Si$_2$GeSn [P$\bar{4}$m2], -0.5% (110) biaxial strain; PET-MAD-S 1.6 (machine-learned potential); volume per atom: 24.2 Å^3/atom
rhombohedral Sb [R-3m]; SevenNet-0 (machine-learned potential); volume per atom: 32.1 Å^3/atom; vs measured: volume = 30.14 Å³/atom (diffraction)
AgScO$_2$ [P3m1]; MACE-MPA-0 (machine-learned potential); volume per atom: 16.0 Å^3/atom
MgAl [R$\bar{3}$m]; SCAN; volume per atom: 19.3 Å^3/atom
Mo2S3Se [P3m1], at 1.5 GPa; GFN1-xTB (tight binding) (remark: doubtful: it relaxed to a cell whose proportions differ from the given one's by over 8%); volume per atom: 17.9 Å^3/atom
Sn$_3$C$_2$Ge [P3m1]; MACE-MPA-0 (machine-learned potential); volume per atom: 20.0 Å^3/atom
In$_3$As$_2$Sb [P3m1], uniaxially strained by +0.75% along [11$\bar{2}$0]; PET-OMat-S (machine-learned potential); volume per atom: 32.0 Å^3/atom
Pb$_2$HfTiS$_6$ [Pmm2], at a pressure of 2 GPa; CHGNet 0.3.0 (machine-learned potential); volume per atom: 23.8 Å^3/atom
Sc$_2$InAl$_2$N$_5$ [R$\bar{3}$m]; DFT-PBE; volume per atom: 10.6 Å^3/atom
fcc potassium; DFT (LDA); volume per atom: 64.1 Å^3/atom; vs measured: K (Im-3m): volume = 72.23 Å³/atom (78 K, diffraction)
LiCoMnO$_3$ [P$\bar{1}$]; PBE+U; volume per atom: 10.1 Å^3/atom
zirconium ditelluride [Pa$\bar{3}$]; DFT (LDA); volume per atom: 29.0 Å^3/atom